{"compound": "Pb3CdSTe3", "space_group": "R3m", "method": "GGA-PBEsol", "formation energy [eV per atom]": -0.38}
{"compound": "Nb6MoRh", "space_group": "Cmmm", "method": "r2SCAN+SOC", "formation energy [eV per atom]": -0.19}
{"compound": "YIn4N5", "space_group": "I-4m2, tetragonal", "method": "r²SCAN", "formation energy [eV per atom]": -0.39}
{"compound": "PtGe2", "space_group": "Fm-3m, cubic", "method": "r²SCAN", "formation energy [eV per atom]": -0.27}
{"compound": "NaNCO", "space_group": "R3m, rhombohedral", "method": "SevenNet-0 (machine-learned potential)", "formation energy [eV per atom]": -1.02, "experiment": "formation enthalpy -405 kJ/mol (298.15 K, critically evaluated thermochemical data)"}
{"compound": "Ti4WNi3", "space_group": "P4/mmm", "method": "DFT-LDA", "formation energy [eV per atom]": -0.30}
{"compound": "Ta6CN5", "space_group": "P-6m2", "method": "r2SCAN+SOC", "formation energy [eV per atom]": -1.17}
{"compound": "VCdI4", "space_group": "C2/m, monoclinic", "method": "r2SCAN+D3(BJ)", "formation energy [eV per atom]": -1.01}
{"compound": "BaSrCd4Ag2Zn2", "space_group": "Amm2", "method": "r²SCAN", "formation energy [eV per atom]": -0.25}
{"compound": "Ga2AlP2As", "space_group": "Imm2, orthorhombic", "method": "mBEEF", "formation energy [eV per atom]": -0.54}
{"compound": "KCaI3", "space_group": "R-3, rhombohedral", "method": "HSE", "formation energy [eV per atom]": -1.81}
{"compound": "SrNi2Al9", "space_group": "P6/mmm", "method": "PET-OMat-S (machine-learned potential)", "formation energy [eV per atom]": -0.37}
{"compound": "CrPb2", "space_group": "P6222, hexagonal", "method": "GGA-PBEsol", "remark": "not the ground state", "formation energy [eV per atom]": 0.60}
{"compound": "K2Li4PSb", "space_group": "Pmm2, orthorhombic", "method": "optPBE-vdW", "formation energy [eV per atom]": -0.61}
{"compound": "palladosilicide (Pd2Si)", "method": "BEEF-vdW", "formation energy [eV per atom]": -0.63, "experiment": "formation enthalpy -240 kJ/mol (298 K)"}
{"compound": "Ba2Ga3Si", "space_group": "P6/mmm, hexagonal", "method": "MS-B86bl", "formation energy [eV per atom]": -0.49}